Calculated properties

HSE06+D3 run on RbNaSnSbBr (space group R3m) finished: cell volume per atom = 32.1 A^3/atom
r²SCAN run on ordered Hf0.25Ti0.75 (space group P63/mmc), (0001) face finished: workfunction = 4.43 eV
r²SCAN run on Li4MgZn12Al12 intermetallic (space group I-43m) finished: cell volume per atom = 15.3 A^3/atom
Boltzmann transport at a constant relaxation time (r²SCAN's bands fitted to HSE06's, with spin-orbit coupling) run on hR24-WB3 (space group R-3m), temperature: 600, bands: hse06, doping: 20 finished: CRTA Seebeck coefficient α at an n-type carrier density of 10²⁰ cm⁻³ and 600 K = -18 μV K⁻¹, n-type conductivity mass at 600 K and a doping level of 10²⁰ cm⁻³ = 0.20 mₑ, Fermi surface complexity factor at 600 K for an electron concentration of 10²⁰ cm⁻³ = 16.2, constant-relaxation-time thermoelectric power for 10²⁰ holes/cm³ at 600 K = -9 μV K⁻¹, hole conductivity effective mass m*c (p = 10²⁰ cm⁻³, T = 600 K) = 0.19 mₑ, p-type Nv*K* at 600 K and a carrier density of 10²⁰ cm⁻³ = 9.5
DD-RSH-CAM run on sodium vanadium oxide (NaVO3) (space group R3c) finished: calculated VBM–CBM gap = 4.45 eV [observed: NaVO3 (C2/c): band gap 3.1 eV (powder, 295 K, diffuse reflectance)]
r²SCAN run on (NH4)2PbBiTe2F3 (space group R3m) finished: E_form = -0.92 eV per atom
r²SCAN run on Li8Mg3CdSi4Te16 (space group P-4), (101) surface finished: E_surf = 0.40 J/m2
isotropic Eliashberg theory in r²SCAN run on SrCa3BiTe3 (space group Pm-3m) finished: isotropic Migdal–Eliashberg critical temperature = 0.0 K
r²SCAN+U run on FeSbO4 (space group P21/c) finished: magnetic moment = 0.00 Bohr magnetons per atom
HSE06 run on ordered Ge0.125Si0.875O2 (space group Cmmm), temperature: 300 finished: lattice thermal conductivity (LTC) along the highest-LTC direction, HSE06-BTE, 300 K = 79.64 W/(m K), mean phonon thermal conductivity κph at 300 K for isotopically pure material (Boltzmann transport, HSE06) = 51.53 W/(m K), proportion of heat-carrying phonon scattering due to 4-phonon interactions at 300 K (Peierls-Boltzmann equation, HSE06 hybrid functional) = 2.0 %, cutoff MFP giving half of the total lattice thermal conductivity at 300 K by the BTE with the HSE06 hybrid functional = 92.7 nm, κph(300 K) along a from HSE06 Boltzmann transport calculations = 34.59 W/(m K), HSE06-BTE κl ∥ b at 300 K = 36.66 W/(m K)
DD-r²SCANH with spin-orbit coupling run on LiBi2VO6 (space group R3) finished: offset of the lowest direct gap above the band gap computed with DD-r²SCANH = 0.15 eV
r²SCAN run on NiCu5Be7 intermetallic (space group R3m) finished: E_form = -0.12 eV per atom
r²SCAN run on B2 TiOs finished: bulk elastic modulus = 264 GPa
r²SCANh run on NaBiTi2O2F8 (space group P1) finished: E_form = -3.23 eV per atom
r²SCAN run on Be4SiAs2Se3 (space group I-4m2) finished: shear modulus = 59 GPa, Young's modulus of elasticity = 143 GPa
HSE06 run on ScOI (space group I4/m) finished: calculated VBM–CBM gap = 3.04 eV
r²SCAN+D4 run on ZrTe2S (space group P21/m) finished: calculated density = 5.61 g cm⁻³, decomposition energy (negative if stable) = 56 meV atom⁻¹, Fermi-level density of states = 0.17 per eV per atom
r²SCAN run on YSF (space group P63/mmc) finished: magnetic moment = 0.00 Bohr magnetons per atom
Boltzmann equation in the hybrid HSE06 run on strontium nickel oxide (Sr6Ni5O15) (space group R32), temperature: 300 (remark: without scattering by spins) finished: average lattice thermal conductivity at 300 K from the Boltzmann transport equation (HSE06) = 2.04 W/(m K), lattice thermal conductivity along the least conductive direction at 300 K (BTE, HSE06) = 1.67 W/(m K), κph anisotropy ratio (max/min, 300 K, HSE06-BTE) = 1.67
GGA-PBEsol run on NaRhPdSb (space group P4/nmm), (100) surface finished: E_surf = 0.63 J/m2
r²SCAN+U run on ZnCoFeO4 (space group Imma) finished: shear modulus = 54 GPa, Young's modulus of elasticity = 148 GPa
r²SCAN, Reuss's bound at 300 K run on kotulskite (PdTe) (space group P63/mmc) finished: r2SCAN-calculated K_Reuss at 300 K = 97.8 GPa
r²SCAN run on Ti2Mo2CN3 (space group P63/mmc) finished: cell volume per atom = 9.8 A^3/atom
a learned potential, on a structure that the potential relaxed and DFT didn't run on platinum zinc arsenide (PtZnAs) (space group F-43m) finished: volume of the MLFF-optimized structure without DFT optimization = 17.33 A^3/atom, E_f (MLIP energy and geometry, not DFT-relaxed) = -0.342 eV per atom, ΔE_MLIP vs. competing phases (MLIP-relaxed, not DFT-relaxed) = 210 meV atom⁻¹